How well do first-principles methods describe C7H5N5 (P21/m)?

### Volume
| source | value | notes |
|---|---|---|
| r2SCAN+rVV10 | 10.03 Å³/atom | calculated |
| expt. | 10.90 Å³/atom | 296 K, diffraction |